Calculated properties

NdNiIn (space group P-62m) | r²SCAN | shear modulus G: 29 GPa | Young's modulus: 78 GPa
Ba2AgSbTe (space group P63/mmc) | r²SCAN+rVV10 | formation energy per atom: -1.4 eV/atom
Ca3Bi2Fe2O9 (space group Cmc21) | r²SCAN | calculated E_gap: 0.5 eV
Pr2Ti2O7 (space group Fd-3m) | HSE06 (remark: 4f moments left out) | total magnetic moment per atom: 0.0 μB per atom
BaLuYSn2Se (space group Pmmn) | r²SCAN+rVV10 | cell volume per atom: 29 Å^3/atom
Mn2Pd5Pb (space group C2/m), (001) slab | r²SCAN (remark: on (001), next to Pd) | energy barrier for H2S dissociation from the molecularly adsorbed state (r²SCAN): 0.26 eV | r2SCAN TS energy for H2S dissociation relative to the gas-phase molecule and clean surface: -0.01 eV | E_ads(dissociated H2S, adjacent fragments, r2SCAN): -0.73 eV
D023 MnPd3 (space group I4/mmm) | r²SCAN | cell volume per atom: 15 Å^3/atom; vs experimental value: volume 14.83 Å³/atom (diffraction)
ScSbO4 (space group I41md) | r²SCAN+rVV10 | electron DOS mass: 0.37 m_0 | m*_DOS,h: 1.82 m_0 | closest approach in energy of the next band to the lowest conduction band in the vicinity of the CBM: 1.71 eV | electron effective mass in the lightest direction: 0.32 m_0 | maximum directional electron effective mass: 0.41 m_0 | energy of the lowest opposite-spin conduction state above the conduction band minimum: 0.00 eV
Mg3Zn7F20 (space group Cmmm), (010) surface | r²SCAN | specific surface energy: 0.6 J m-2
LiAlP2S6 (space group C2) | DD-r²SCANH | DD-r2SCANH minimum direct gap minus fundamental gap: 0.00 eV
MgBeAl2Si2N6 (space group Pc), sodium interstitial defect (Na(i)) | the study of a defect (r²SCAN, against HSE06's band edges) | defect formation energy for a midgap Fermi level, minimized over the allowed atomic chemical potentials: 4.62 eV | Na_i formation energy (E_F at midgap, elemental Na reference): 4.62 eV
Mg2Pt3B (space group P4332) | r²SCAN | shear modulus G: 51 GPa | Young's modulus: 140 GPa
Co2GeSi3 (space group R-3m) | r²SCAN | formation energy per atom: -0.3 eV/atom
NaBS2 (space group I-42d) | r²SCAN | total magnetic moment per atom: 0.0 μB per atom
CsLi14TaSb4S20 (space group P21) | r²SCAN+rVV10 | cell volume per atom: 23 Å^3/atom
BaAg2SiS4 (space group I-42m) | HSE06 | formation energy per atom: -1.0 eV/atom
CsCl-type RbI (space group Pm-3m) | r²SCAN+rVV10 | total magnetic moment per atom: 0.0 μB per atom
Gd3InO6 (space group R-3), (0001) surface | r²SCAN (remark: may be polar) | specific surface energy: 1.4 J m-2
Bi4GaGe4O14(AsO4) (space group P1) | r²SCANh | cell volume per atom: 15 Å^3/atom
CaPdF4 (space group I4/mcm) | r²SCAN | total magnetic moment per atom: 0.0 μB per atom
YHf2Au7 (space group Pmmn), (100) slab | the study of adsorption in HSE06 (starting from r²SCAN's structures) | HSE06 ΔE_ads(O): -0.52 eV
LaNi4Ru (space group Cmmm), (010) slab | r²SCAN | specific surface energy: 1.9 J m-2
AlTaO4 (space group I41md) | LDA | calculated E_gap: 2.6 eV
OsBe5 (space group F-43m), (311) slab | r²SCAN | specific surface energy: 2.1 J m-2
Ni2Th13O24 (space group P4/mmm), species: H2 O2 | r²SCAN | negative of the reaction energy for H2 uptake: 1.12 eV per molecule | gravimetric H2 uptake in the first step: 0.06 % | negative of the reaction energy for O2 uptake: 11.40 eV per molecule | gravimetric O2 uptake in the first step: 0.9 %
Na3VO4 (space group Pnma) | r²SCAN | ρ: 2.67 g/cm^3 | decomposition energy ΔE_d (compound minus competing phases): 28 meV/atom | E_coh per atom: 4.72 eV/atom; vs experimental value: Na3VO4 (cubic): density 2.722 g/cm³
Rb2Ta2WTeO12 (space group C2/m), neutral O vacancy | r²SCAN | total magnetic moment difference (cell with one vacancy minus perfect cell): 0.00 μB
Co5Ga (space group C2/m), (100) slab | r²SCAN | specific surface energy: 2.2 J m-2
LiFe2Ir4Ga (space group P4/mmm) | r²SCAN | cell volume per atom: 13 Å^3/atom
YCo4Ga (space group Cccm) | r²SCAN | total magnetic moment per atom: 1.1 μB per atom; vs experimental value: YCo4Ga (alloy, P6/mmm): saturation moment per atom 0.7167 μB (4 K, magnetisation to 9 T)
BaMgPd (space group P4/nmm) | PBEsol | calculated E_gap: 0.0 eV
Pb2(PO4)I (space group P21/c) | r²SCAN | shear modulus G: 15 GPa | Young's modulus: 39 GPa